Calculations on Si with DFT-PBEsol yield a mean atomic volume of 20 Å3/atom. Experimentally, it has a volume of 20.02 Å³/atom (diffraction). Calculations on AlB₃N₄ (Pmm2) (under 4 GPa pressure) with PET-OMAD-S+D3(BJ) (machine-learned potential) yield a mean atomic volume of 9 Å3/atom. Calculations on PdSn (Pnma) with DFT-PBEsol yield a mean atomic volume of 19 Å3/atom. In the lab, it shows a volume of 18.74 Å³/atom (diffraction). With DFT-PBEsol, we obtain for GeTiO₃ (P4mm) a mean atomic volume of 12 Å3/atom. Calculations on Tl4Ga4SSe7 (P3m1) with r²SCAN+D3(BJ) yield a mean atomic volume of 27 Å3/atom. With PET-OMat-S (machine-learned potential), we obtain for 27R-SiC (R3m) (biaxially strained by +0.5% in the (0001) plane) a mean atomic volume of 11 Å3/atom. Experiment gives unstrained SiC (27-layer polytype, R3m) a volume of 10.34 Å³/atom (diffraction). With DFT-PBE, we obtain for NbW₃CN₃ (P3m1) a mean atomic volume of 11 Å3/atom. Calculations on ordered Mo₀.₅W₀.₅ (Cmm2) with DFT-PBE yield a mean atomic volume of 16 Å3/atom.